First-principles data

| Crystal | Space group | Theory | Result | lab value |
|---|---|---|---|---|
| monoclinic C6H4S4 | P21/c, #14 | r2SCAN+D3(BJ) | volume 14 Å³ per atom | volume 13.96 Å³/atom (150 K, diffraction) |
| TmCsTe2 | R-3m | MACE-MPA-0 (machine-learned potential) | bulk modulus K 25 GPa | - |